Simulation summary

With DFT-r2SCAN, we obtain for a Se(N) center (5-fold site) in N5Ta4 (space group I4/m) (sublattice concentration 1/20) a unit-cell parameter a of 6.903 Å, a cell parameter along the c axis of 4.350 Å, an average distance from the dopant site to its 5 nearest neighbors of 2.549 Å and a relative variation of the volume per atom of 3.115 %.
Calculations on Ge8Si7Sn (space group C2) with DFT-r2SCAN yield a unit-cell parameter a of 7.940 Å, a b of 11.23 Å and a cell parameter along the c axis of 7.937 Å.
With DFT-r2SCAN, we obtain for Ga5AlAs4Sb2 (space group P3m1) a unit-cell parameter a of 4.108 Å and a cell parameter along the c axis of 20.34 Å.
With DFT-r2SCAN, we obtain for a Bi(S) center in roquesite (CuInS2) (sublattice concentration 1/16) a unit-cell parameter a of 5.558 Å, a cell parameter along the c axis of 11.28 Å, an average distance from the dopant site to its 4 nearest neighbors of 2.709 Å and a relative variation of the volume per atom of 2.703 %.
With DFT-r2SCAN, we obtain for HgSe3Zn2 (space group Cc) a unit-cell parameter a of 7.129 Å, a b of 12.40 Å and a cell parameter along the c axis of 7.110 Å.
Calculations on Sc4Ni5Zn (space group P4/mmm) with DFT-r2SCAN yield a unit-cell parameter a of 3.123 Å, a cell parameter along the c axis of 15.15 Å, a mass density of 6.053 g/cm³, a mean nearest-neighbour distance of 2.653 Å and a minimum distance between any two atoms of 2.514 Å.
Calculations on an Al(Si) center in C2SiV3 (space group P6_3/mmc) (sublattice concentration 1/8) with DFT-r2SCAN yield a unit-cell parameter a of 2.915 Å, a cell parameter along the c axis of 17.10 Å, an average distance from the dopant site to its 6 nearest neighbors of 2.636 Å and a relative variation of the volume per atom of 0.371 %.
With DFT-r2SCAN, we obtain for rhombohedral BaBiO3 a unit-cell parameter a of 6.196 Å and a cell parameter along the c axis of 14.96 Å. Experiment gives it a = 6.173, c = 15.015 Å (diffraction).
Calculations on a C(As) center in AlAsIn3N3 (space group Pm) (sublattice concentration 1/4) with DFT-r2SCAN (remark: doubtful: the cells may differ in a second way, such as a distortion that only some of them made, so their differences needn't come from the stated change) yield a unit-cell parameter a of 5.774 Å, a b of 3.472 Å, a cell parameter along the c axis of 6.390 Å, an average distance from the dopant site to its 4 nearest neighbors of 2.144 Å and a relative variation of the volume per atom of -8.732 %.
Calculations on Cd3SSeTe (space group Pm) with DFT-HSE06 yield a unit-cell parameter a of 7.575 Å, a b of 4.384 Å and a cell parameter along the c axis of 10.73 Å.
With DFT-r2SCAN, we obtain for a Zr(Ca) center in CaO4W (space group C2/c) (sublattice concentration 1/4) a unit-cell parameter a of 7.548 Å, a b of 11.02 Å, a cell parameter along the c axis of 5.267 Å, an average distance from the dopant site to its 8 nearest neighbors of 2.247 Å and a relative variation of the volume per atom of -7.035 %.
With DFT-r2SCAN, we obtain for a Ge(Al) center (site 1 of 7) in Al7AsGaP7 (space group Cm) (sublattice concentration 1/14) a unit-cell parameter a of 25.47 Å, a b of 3.896 Å, a cell parameter along the c axis of 6.741 Å, an average distance from the dopant site to its 4 nearest neighbors of 2.423 Å and a relative variation of the volume per atom of 0.117 %.
Calculations on Si substituting for Sb (site 3 of 4) in In5Ga2Sb7 (space group I-4m2) (1 in 14) with DFT-r2SCAN yield a unit-cell parameter a of 4.502 Å, a cell parameter along the c axis of 45.17 Å, an average distance from the dopant site to its 4 nearest neighbors of 2.599 Å and a relative variation of the volume per atom of -1.959 %.
Calculations on a Bi(Sb) center in AsIn4P2Sb (space group P-4m2) (sublattice concentration 1/4) with DFT-r2SCAN yield a unit-cell parameter a of 4.335 Å, a cell parameter along the c axis of 12.25 Å, an average distance from the dopant site to its 4 nearest neighbors of 2.832 Å and a relative variation of the volume per atom of 0.566 %.
Calculations on F6Li2Sn (space group P4_2/mnm) with DFT-r2SCAN yield a unit-cell parameter a of 4.682 Å and a cell parameter along the c axis of 9.102 Å.
With DFT-PBEsol, we obtain for a Zr(Y) center in La2Mg5Y (space group C2/m) (sublattice concentration 1/4) a unit-cell parameter a of 7.229 Å, a b of 7.235 Å, a cell parameter along the c axis of 8.885 Å, an average distance from the dopant site to its 8 nearest neighbors of 3.048 Å and a relative variation of the volume per atom of -1.580 %.
Calculations on a Cd(Ga) center (site 1 of 2) in Ga6MgSc (space group P4/mmm) (sublattice concentration 1/24) with DFT-r2SCAN yield a unit-cell parameter a of 5.865 Å, a cell parameter along the c axis of 4.059 Å, an average distance from the dopant site to its 12 nearest neighbors of 2.949 Å and a relative variation of the volume per atom of 1.038 %.
With r2SCAN+D3(BJ), we obtain for a Hg(Ga) center (site 3 of 5) in Ga5In3Se7Te (space group P3m1) (sublattice concentration 1/15) a unit-cell parameter a of 3.872 Å, a cell parameter along the c axis of 33.34 Å, an average distance from the dopant site to its 4 nearest neighbors of 2.699 Å and a relative variation of the volume per atom of -0.103 %.
With DFT-r2SCAN, we obtain for a N(Ge) center (site 1 of 2) in Ge3Si5 (space group I-42m) (sublattice concentration 1/12) a unit-cell parameter a of 5.466 Å, a cell parameter along the c axis of 10.76 Å, an average distance from the dopant site to its 4 nearest neighbors of 2.018 Å and a relative variation of the volume per atom of -4.351 %.
Calculations on Ca substituting for Sr in SrGeOSe2 (space group P212121) (1 in 8) with DFT-HSE06 yield a unit-cell parameter a of 4.751 Å, a b of 8.351 Å, a cell parameter along the c axis of 12.70 Å, a mean distance between the dopant and the closest atom of 2.363 Å and a relative variation of the volume per atom of -1.027 %.
Calculations on Pd4TiV (space group C2/m) with DFT-r2SCAN yield a unit-cell parameter a of 4.639 Å, a b of 8.422 Å, a cell parameter along the c axis of 2.815 Å, a mass density of 9.953 g/cm³, a mean nearest-neighbour distance of 2.687 Å and an average bond length from V to its 12 closest atoms of 2.736 Å.
Calculations on a Ca(Ru) center in B20 RuSi (sublattice concentration 1/16) with DFT-r2SCAN yield a unit-cell parameter a of 4.742 Å, an average distance from the dopant site to its 13 nearest neighbors of 2.791 Å and a relative variation of the volume per atom of 2.311 %.
Calculations on a Zn(Be) center (11-fold site) in BBe4 (space group P4/nmm) (doped with 12.5% zinc) with DFT-r2SCAN yield a unit-cell parameter a of 3.416 Å, a cell parameter along the c axis of 7.308 Å, an average distance from the dopant site to its 11 nearest neighbors of 2.300 Å and a relative variation of the volume per atom of 8.554 %.
Calculations on a Mn(Si) center in thortveitite (O7Sc2Si2) (space group C2/m) (sublattice concentration 1/6) with DFT-r2SCAN yield a unit-cell parameter a of 6.446 Å, a b of 8.556 Å, a cell parameter along the c axis of 4.790 Å, an average distance from the dopant site to its 4 nearest neighbors of 1.777 Å and a relative variation of the volume per atom of 1.501 %.
With DFT-PBEsol, we obtain for I substituting for Te in Mg2CdHgTe4 (space group I-4) (1 in 16) a unit-cell parameter a of 6.534 Å, a cell parameter along the c axis of 12.90 Å, an average distance from the dopant site to its 4 nearest neighbors of 3.065 Å and a relative variation of the volume per atom of 1.655 %.
With DFT-PBEsol, we obtain for a Co(Ni) center (site 1 of 3) in Ni5Pd2 (space group R-3m) (doped with 5% cobalt) a unit-cell parameter a of 2.581 Å, a cell parameter along the c axis of 42.97 Å, an average distance from the dopant site to its 12 nearest neighbors of 2.545 Å and a relative variation of the volume per atom of 0.064 %.
Calculations on a Ti(Zr) center in N3Sc2Zr (space group P-3m1) (sublattice concentration 1/4) with DFT-r2SCAN yield a unit-cell parameter a of 3.178 Å, a cell parameter along the c axis of 7.800 Å, an average distance from the dopant site to its 6 nearest neighbors of 2.208 Å and a relative variation of the volume per atom of -1.902 %.
Calculations on an Al(Ge) center (next to 6 Fe and 3 Ta) in FeGeTa (space group P-62m) (doped with 11.1% aluminum) with DFT-r2SCAN (remark: doubtful: the cells may be in different spin or electronic states, so their differences needn't come from the stated change) yield a unit-cell parameter a of 6.582 Å, a cell parameter along the c axis of 3.417 Å, an average distance from the dopant site to its 9 nearest neighbors of 2.503 Å and a relative variation of the volume per atom of 2.826 %.
Calculations on a Pd(Ni) center (next to 2 Au and 10 Ni) in AuNi8 (space group I4/mmm) (doped with 6.25% palladium) with DFT-r2SCAN yield a unit-cell parameter a of 7.638 Å, a cell parameter along the c axis of 3.594 Å, an average distance from the dopant site to its 12 nearest neighbors of 2.596 Å and a relative variation of the volume per atom of 2.735 %.
With DFT-r2SCAN, we obtain for In4NiPd (space group Fmmm) a unit-cell parameter a of 8.973 Å, a b of 8.973 Å and a cell parameter along the c axis of 11.74 Å.
With DFT-r2SCAN, we obtain for Mg5O8Zn3 (space group Pm) a unit-cell parameter a of 5.176 Å, a b of 2.991 Å and a cell parameter along the c axis of 9.910 Å.
With DFT-r2SCAN, we obtain for a Sc(Hf) center (site 2 of 2) in C6Hf3NbTa2 (space group P-3m1) (sublattice concentration 1/9) a unit-cell parameter a of 3.210 Å, a cell parameter along the c axis of 15.80 Å, an average distance from the dopant site to its 6 nearest neighbors of 2.316 Å and a relative variation of the volume per atom of -0.073 %.